Simulation summary

Compound & Space group & System & Functional & Remark & Result & experiment \\
\hline
scandium indium oxide ScInO$_{3}$ & #155 & - & r2SCAN & - & calculated band-gap energy 3.5 eV & - \\
chalcopyrite silver gallium telluride & - & - & r2SCAN & - & cell volume per atom 31 A^3/atom & volume 29.51 Å³/atom (diffraction) \\
Ga4TeSe2S & P3m1 & - & MACE-MPA-0+D3(BJ) (machine-learned potential) & - & bulk modulus 33 GPa & - \\
TaWMoP3 & Amm2 & - & PBEsol & - & lattice parameter a 3.214 Å; unit cell dimension b 3.237 Å; cell parameter along the c axis 16.86 Å; D$_{calc}$ 10.49 g/cm3; average nearest-neighbour interatomic distance 2.459 Å; shortest W–neighbor distance in the first coordination shell 2.452 Å & - \\
tetragonal calcium titanate & - & +1.5% uniaxial strain along [100] & PBEsol & - & cell volume per atom 11 A^3/atom & unstrained CaTiO3 (I4/mcm): volume 11.76 Å³/atom (298 K, diffraction) \\
ordered TiW$_{0.5}$Mo$_{0.5}$Si$_{2}$ & #6 & - & PBE & - & lattice parameter a 4.862 Å; unit cell dimension b 4.039 Å; cell parameter along the c axis 5.957 Å; D$_{calc}$ 6.928 g/cm3; average nearest-neighbour interatomic distance 2.530 Å; lattice angle β of the conventional cell 91.40 degrees & - \\
tungsten titanium oxide WTiO$_{4}$ & #65 & at 8 GPa & r2SCAN & - & cell volume per atom 10 A^3/atom & - \\
α-silicon nitride & - & -2.4% biaxial strain in the (10-10) plane & PBE & - & cell parameter along the c axis 5.524 Å; D$_{calc}$ 3.222 g/cm3; average nearest-neighbour interatomic distance 1.720 Å; shortest Si–neighbor distance in the first coordination shell 1.708 Å; maximum distance from Si to its first-shell neighbors 1.749 Å; lattice strain perpendicular to the (10$\bar{1}$0) planes 1.550 % & unstrained Si3N4 (trigonal, P31c): density 3.17 g/cm³; unstrained Si3N4 (α, P31c): a = 7.753, c = 5.618 Å (X-ray diffraction) \\
ordered WS$_{1.5}$Se$_{0.5}$ & #8 & - & PBE+D3(BJ) & - & calculated band-gap energy 0.9 eV & - \\
ordered Ge$_{0.5}$Si$_{0.5}$C & #160 & - & PBE & - & cell volume per atom 12 A^3/atom & - \\
Sb2SeTe2 & Cm & - & PBE+D3(BJ) & - & lattice parameter a 14.99 Å; unit cell dimension b 4.147 Å; cell parameter along the c axis 9.440 Å; D$_{calc}$ 6.560 g/cm3; average nearest-neighbour interatomic distance 2.827 Å; lattice angle β of the conventional cell 94.66 degrees & - \\
aluminum niobium carbide Al$_{4}$Nb$_{3}$C$_{6}$ & #166 & - & PET-OMat-S (machine-learned potential) & - & C44 132.9 GPa & - \\
In$_{3}$PAs$_{2}$ & #119 & - & r2SCAN0 & - & calculated minimum direct band gap 1.221 eV & In3PAs2 (alloy, F-43m): band gap 0.7 eV (0 K, transmission edge and photoluminescence) \\
InTi$_{2}$C MAX phase & - & +2.25% uniaxial strain along [11-20], other dimensions held & PBEsol & - & calculated band-gap energy 0.0 eV & unstrained InTi2C (P63/mmc): band gap 0 eV (a metal, no gap) \\
Ru-Co-Pd-Ni compound RuCoPdNi & #47 & +1.5% biaxial strain in the (001) plane & PBEsol & - & calculated band-gap energy 0.0 eV & - \\
ordered Sn$_{0.25}$Si$_{0.75}$ & #115 & -1.5% biaxial strain in the (001) plane & PBE & - & lattice parameter a 4.000 Å; cell parameter along the c axis 5.857 Å; D$_{calc}$ 3.597 g/cm3; average nearest-neighbour interatomic distance 2.438 Å; shortest Sn–neighbor distance in the first coordination shell 2.569 Å; maximum distance from Sn to its first-shell neighbors 2.569 Å & - \\
GeSi$_{5}$ & #156 & - & PET-OMAD-S (machine-learned potential) & - & cell volume per atom 20 A^3/atom & - \\
Co-Ni-Al compound CoNi$_{2}$Al$_{3}$ & #123 & +1% biaxial strain in the (001) plane & PBEsol & - & lattice strain perpendicular to the (001) planes -1.068 % & - \\
scandium indium nitride Sc$_{4}$In$_{3}$N$_{7}$ & #12 & +2% uniaxial strain along [010] & r2SCAN & without LO-TO splitting & highest Γ-point phonon frequency 599 cm⁻¹ & - \\
D022 TiAl3 & I4/mmm & - & MACE-MPA-0 (machine-learned potential) & - & cell volume per atom 16 A^3/atom & - \\
vacancy-ordered double perovskite potassium hexabromoplatinate(IV) & - & +3.6% shear strain between [110] and [001] & PBE0@PBE & - & calculated minimum direct band gap 2.804 eV & - \\
cubic perovskite calcium hafnate & #221 & - & r2SCAN & - & calculated minimum direct band gap 4.642 eV & - \\
tin zinc selenide SnZnSe$_{2}$ & #187 & - & r2SCAN+rVV10 & - & formation energy from the elements -0.4 eV/atom & - \\
ordered AlP$_{0.6}$As$_{0.4}$ & #160 & - & PBE & - & directionally averaged hole effective mass (harmonic mean) 0.346 mₑ & - \\